DFT results

| Compound | Symmetry | Case | expt. | Method | Remark | Result |
|---|---|---|---|---|---|---|
| Rb2PbI4 | C2/m | - | - | LDA | doubtful: it includes the strain energy of another functional's geometry | E_form -1.39 eV per atom |
| AuAgCl6 | P312 | strained +2.25% in shear between [0001] and [1-100] | - | r2SCAN | - | lowest optical phonon frequency at Γ (imaginary shown as negative) 46.91 cm^-1 |
| BaCuAl6 | P4/mmm | - | - | PET-OMAD-S (machine-learned potential) | - | second-order elastic constant C44 41.46 GPa; ν_VRH 0.245; longitudinal acoustic velocity (polycrystalline average) 5.474 km/s; v_t (polycrystal) 3.180 km/s; Debye temperature derived from elastic moduli 386.9 K |
| Ta2Si (ditantalum silicide) | P-3m1 | ε_biax = -3% in the (10-10) plane | unstrained Ta2Si (I4/mcm): band gap = 0 eV (metallic, no gap) | HISS | - | computed band gap 0.00 eV |
| LaInSe3 | P2_1/m | - | - | PBEsol | doubtful | one-third of the trace of the high-frequency dielectric tensor 9.185; static refractive index n(0) averaged over directions 3.031 |
| ordered ZrS0.5Se0.5Te | Pm | - | - | BEEF-vdW | - | electronic density of states near the Fermi level (within about 0.2 eV) 0.201 states/eV per atom |
| GdNi4Sn | Cmmm | - | - | PET-OMat-S (machine-learned potential) | - | E_form -0.37 eV per atom |
| Ti3SeO5 | P31m | - | - | SevenNet-0+D3(BJ) (machine-learned potential) | doubtful: the cell is unstable against strain in DFT | bulk elastic modulus 34 GPa |
| Ba2LuTaO6 | Fm-3m | - | - | rSCAN | - | E_form -3.47 eV per atom |
| YSc2 | R-3m | - | - | optB86b-vdW | - | computed band gap 0.00 eV |
| In4Al3PAs6 | R3m | - | - | rev-vdW-DF2 | - | volume per atom 26.4 Å^3/atom |
| Li2MgGeTe4 | I-4 | ε_biax = -1% in the (001) plane | - | HSE06 | - | computed band gap 1.93 eV |
| Ag3PS4 (silver orthothiophosphate) | Pmn2_1 | ε_biax = -0.5% in the (100) plane | - | r2SCAN | - | lowest optical phonon frequency at Γ (imaginary shown as negative) 23.67 cm^-1; one-third of the trace of the high-frequency dielectric tensor 6.455; static refractive index n(0) averaged over directions 2.541 |
| Ba2Tl2O5 | Ima2 | - | Ba2Tl2O5 (Pnma): volume = 18.17 Å³/atom (diffraction) | HSE06 | - | volume per atom 18.1 Å^3/atom |
| Ta2Nb3HfC6 | P3m1 | - | - | MACE-MPA-0 (machine-learned potential) | - | volume per atom 11.5 Å^3/atom |
| Mg2BeZnSe4 | I-42m | - | - | r2SCAN | - | hole effective mass (harmonic mean over directions) 0.470 m_0 |